First-principles data

r²SCAN gives Ce₃Ru₇Si₆ (space group Cmmm, #65) a net magnetic moment μ of 0.18 μB per atom.

r²SCAN gives RuTe₂ (ruthenium ditelluride) (space group Pa-3, #205) an E_form of -0.39 eV atom⁻¹. In experiments on it, the formation enthalpy is -121.1 kJ/mol (powder, 298.15 K, Knudsen effusion mass spectrometry at 860-1030 K).

r²SCAN predicts that Li2BaS2 (space group I4/mmm) has a theoretical band gap E_g of 2.39 eV.

r²SCAN+rVV10 gives Th2Se3S (space group P21) a shear modulus of 26 GPa and a Young's modulus E of 67 GPa.

r²SCAN+rVV10 gives CuTaO₃ (space group R-3c, #167) an E_form of -2.28 eV atom⁻¹.

HSE gives Fr₂AgTaS₄ (space group Fddd, #70) a theoretical band gap E_g of 3.49 eV.

r²SCAN predicts that AgSi₂P₃ (space group Cc, #9) has a cell volume per atom of 19.4 A^3/atom.

r²SCAN gives TlMo3O8 (space group P-3m1) a density ρ of 4.82 g cm⁻³, a ΔE vs. competing phases of 43 meV atom⁻¹ and an atomization energy per atom of 5.42 eV atom⁻¹.

HSE predicts that BiCuS2 (space group Cmc21) has a theoretical direct gap E_g^dir of 1.62 eV. In experiments on BiCuS2 (Pnma), the band gap is 1.65 eV (approximate value).

r²SCAN predicts that Ba₂MgF₆ (space group P6₃mc, #186) has an E_form of -4.05 eV atom⁻¹.

the learned potential PET-OMATPES, at its own relaxed structure and not DFT's predicts that CoS4 (space group P-1) has a MLIP equilibrium volume V_0 of 22.70 A^3/atom, a MLIP formation energy of the MLIP-relaxed structure of -0.216 eV atom⁻¹ and an energy relative to competing phases after MLIP-only relaxation of 57 meV atom⁻¹.

r²SCAN gives TiTa₃B₂N₂ (space group Pmmn, #59) a net magnetic moment μ of 0.00 μB per atom.

r²SCAN gives RbGeF3 (space group R3c) a net magnetic moment μ of 0.00 μB per atom.

HSE gives CsAuBr₄ (space group C2/c, #15) a theoretical band gap E_g of 2.43 eV.

r²SCAN gives Rb₂Cr₃S₄ (space group Cm, #8) a theoretical band gap E_g of 0.80 eV.

HSE gives Ag3AsSe3 (space group R3c) a theoretical direct gap E_g^dir of 1.80 eV.